zinc diselenide in P6_3/mmc, hexagonal
functional: LDA
volume: 19.3 A^3/atom

B2 YIr in Pm-3m, cubic
functional: SevenNet-0 (machine-learned potential)
volume: 20.3 A^3/atom
experiment: volume = 19.65 Å³/atom (diffraction)

yttrium nickel borocarbide in I4/mmm, tetragonal, uniaxial [001] strain of -1%
functional: MACE-MPA-0 (machine-learned potential)
volume: 10.8 A^3/atom

2H-tantalum disulfide, at p = 1.5 GPa
functional: optB88-vdW
volume: 19.1 A^3/atom
experiment: TaS2 (P63/mmc) at ambient pressure: volume = 19.18 Å³/atom (diffraction)

NiAg2Zn in P4/mmm, tetragonal
functional: r2SCAN
volume: 14.5 A^3/atom

Hf3TiCN3 in P4mm, tetragonal, (110) biaxial strain, ε = +1%
functional: MACE-MPA-0 (machine-learned potential)
volume: 11.5 A^3/atom

AlCu in P-6m2, hexagonal, (0001) biaxial strain, ε = +1.6%
functional: LDA
volume: 13.2 A^3/atom
experiment: unstrained AlCu (C2/m): volume = 14.03 Å³/atom (diffraction)

corundum-type indium oxide in R-3c, rhombohedral
functional: PBE
volume: 13.2 A^3/atom
experiment: volume = 12.61 Å³/atom (diffraction)

GaAlP2 in P-4m2, tetragonal, at p = 4.5 GPa
functional: PBEsol
volume: 19.4 A^3/atom

AuI in F-43m
functional: r2SCAN
volume: 33.6 A^3/atom
experiment: AuI (P42/ncm): volume = 32.48 Å³/atom (diffraction)

SbNbO4 in Cmmm, orthorhombic
functional: PET-OMat-S (machine-learned potential)
volume: 13.9 A^3/atom
experiment: SbNbO4 (Pna21): volume = 13.47 Å³/atom (diffraction)

WO2F2 in Pmc21, +1% biaxial strain in the (100) plane
functional: LDA
volume: 18.4 A^3/atom